Calculated properties

Measurements on AgGaSe2 (I-42d) find a formation enthalpy of -239.4 kJ/mol (298 K, EMF).
Q: What does r2SCANh give for chalcopyrite AgGaSe₂?
A: The energy of formation is -0.59 eV per atom.

Q: What does HSE06 give for half-Heusler MnNiSb in F-43m?
A: The energy of formation is -0.45 eV per atom.

Experiment gives YPd3 (Pm-3m) a formation enthalpy of -316 kJ/mol (direct synthesis calorimetry).
Task: estimate the PBE result for L12 YPd₃ in Pm-3m.
Answer: energy of formation -0.86 eV per atom

Task: estimate the r2SCAN0 result for kamiokite (Fe₂Mo₃O₈).
Answer: energy of formation -2.03 eV per atom

Experimentally, Ca(OH)2 (P-3m1) has a formation enthalpy of -235.8 kcal/mol, or -2.045 eV/atom (portlandite, 298 K).
Task: estimate the HSEsol result for portlandite Ca(OH)₂.
Answer: energy of formation -2.00 eV per atom

In experiments on NiB (Cmcm), the formation enthalpy is -46 kJ/mol, or -0.2384 eV/atom (quoted from thermochemical reference data).
Task: estimate the optB86b-vdW result for CrB-type NiB.
Answer: energy of formation -0.24 eV per atom

Q: What does r2SCAN give for TiCoSn in F-43m?
A: The energy of formation is -0.28 eV per atom.

When FeSO4·H2O (C2/c) is measured, the formation enthalpy is -1243.7 kJ/mol for FeSO4(H2O) (298 K).
Q: What does LAK give for szomolnokite (FeSO₄·H₂O) in C2/c?
A: The energy of formation is -1.42 eV per atom.

As measured, YAlO3 (Pnma) has a formation enthalpy of -1813.4 kJ/mol (perovskite, 298 K).
Q: What does rev-vdW-DF2 give for orthorhombic YAlO₃?
A: The energy of formation is -3.55 eV per atom.

In experiments on CaAl2 (Fd-3m), the formation enthalpy is -100 kJ/mol.
Task: estimate the revTPSS result for MgCu2-type CaAl₂.
Answer: energy of formation -0.31 eV per atom

Task: estimate the PBE+U result for Fe4O5 in Cmcm.
Answer: energy of formation -1.53 eV per atom

In experiments on LaSi2 (I41/amd), the formation enthalpy is -44.4 kcal/mol (298 K).
Task: estimate the HSE06+D3 result for alpha-ThSi2-type LaSi₂.
Answer: energy of formation -0.81 eV per atom